compound & symmetry & system & measured & theory & remark & result \\
\hline
TaWN$_2$ & P$\bar{6}$m2 & - & - & PBE & - & density of states N(E) averaged over approximately E$_F$ ± 0.2 eV 0.429 states/eV per atom; Fermi velocity averaged over the Fermi surface 5.309 10⁵ m/s \\
FeNiHf$_2$O$_6$ & R3 & substitutional Ga on the Hf site (site 1 of 2), 25% Ga & - & PBEsol & doubtful & total spin moment m$_s$ of the cell 9 Bohr magnetons \\
MgCdZn$_2$S$_4$(11$\bar{2}$0) & P3m1 & 6.0 Å film & - & PBE & - & electron affinity 3.65 eV \\
Ge$_7$Si & R3 & substitutional B on the Si site, 1 in 4 & - & LDA & - & density of states N(E) averaged over approximately E$_F$ ± 0.4 eV 0.160 states/eV per atom \\
MgCl$_2$ & P4$_2$/mnm & neutral Mg-site vacancy, under -1% of biaxial strain in the (001) plane, 24-atom cell & - & PBE & doubtful: the moment doesn't fit the electron count, so bands are partly filled on this k-mesh & total spin moment m$_s$ of the cell 1.804 Bohr magnetons; largest atomic spin magnetic moment 0.185 Bohr magnetons \\
ScAgBr$_4$ & P2/m & - & - & PBE+D3(BJ) & - & average layer spacing d$_{avg}$ 6.201 Å \\
InGa$_3$Se$_4$ & Cm & isolated sheet, 1 layer & - & r2SCAN+D3(BJ) & doubtful & E$_{vac}$ − E$_{VBM}$ 6.04 eV \\
In$_2$Sb$_2$TeSe$_5$ & - & isolated sheet & - & LDA & doubtful: it includes the strain energy of another functional's geometry & enthalpy of mixing from the two-dimensional end members InSbTe$_3$ and InSbSe$_3$ of the same structure type 25.95 meV/atom \\
InGaAlSbAs2 & C2 & - & - & PBEsol & doubtful: the gap is so narrow that the bands may be inverted & hole effective mass (harmonic mean over directions) 0.056 m_e \\
CoO & - & thin film exposing the (001) face, about 12 Å thick & - & LDA & not the ground state & magnetic moment per atom 1.38 μ_B/atom \\
TaCo$_2$Al & P4/mmm & - & - & PBEsol & - & enthalpy of formation -0.41 eV per atom \\
FeS & P4/nmm & - & FeS (α, iron-rich pyrrhotite): formation enthalpy -100 kJ/mol & SevenNet-l3i5 (machine-learned potential) & doubtful: it includes the strain energy of another functional's geometry & enthalpy of formation -0.54 eV per atom \\
MoN & P6$_3$/mmc & - & - & PBEsol & - & unit-cell parameter a 2.833 Å; lattice constant c 11.31 Å \\
RuNiSi2 & - & (110) film, about 8 Å thick & - & r2SCAN+rVV10 & - & density of states N(E) averaged over approximately E$_F$ ± 0.2 eV 0.520 states/eV per atom \\
TiGeO4 & Imm2 & (100) surface, 3.7 Å film & - & PBEsol & - & E$_{vac}$ − E$_{VBM}$ 8.11 eV \\
In$_2$GaP$_2$As(010) & Imm2 & 8.3 Å film & - & HSE06+D3(BJ) & - & E$_{vac}$ − E$_{VBM}$ 5.43 eV \\
MgCd$_4$ZnS$_6$ & P3m1 & - & - & HSE06@PBE & - & computed largest energy gap near the Fermi level 2.397 eV; computed ε(lowest unoccupied) − ε(highest occupied) 2.397 eV \\
Pd3PtAl3Ge & R3 & - & - & PBEsol & - & computed E$_{gap}$ 0.00 eV \\
IrCoCu2Al4 & Cmm2 & neutral Al vacancy (site 2 of 3), 32-atom cell & - & PBEsol & - & density of states N(E) averaged over approximately E$_F$ ± 0.4 eV 0.267 states/eV per atom \\
fluorite-type CoSi$_2$(110) & - & 3.8 Å film & - & PBEsol & - & mean nearest-neighbor separation 2.267 Å; separation of the film's two opposite outermost atomic planes 2.024 Å; shortest nearest-neighbor distance 2.267 Å \\
zinc-blende InP(110) & - & 6.3 Å film & ionisation energy 5.85 eV ((110) face, photoemission) & PBE & - & E$_{vac}$ − E$_{VBM}$ 5.23 eV \\
TiNbCo4 & F-43m & neutral Nb vacancy, 24-atom cell & - & PBEsol & - & density of states N(E) averaged over approximately E$_F$ ± 0.4 eV 1.442 states/eV per atom \\
SnGe(110) & F$\bar{4}$3m & 4.3 Å film, hydrogen-capped & - & PBE+D3(BJ) & - & electron affinity 3.39 eV \\
In$_2$GaAsSb$_2$ & P3m1 & - & - & PBEsol & - & elastic modulus C$_{44}$ 21.64 GPa; isotropic Poisson ratio (VRH) 0.295; empirically estimated Vickers hardness 3.505 GPa; polycrystalline P-wave velocity 3.772 km s⁻¹; polycrystalline shear wave velocity 2.035 km s⁻¹; elastic Debye temperature θ$_D$ 216.4 K \\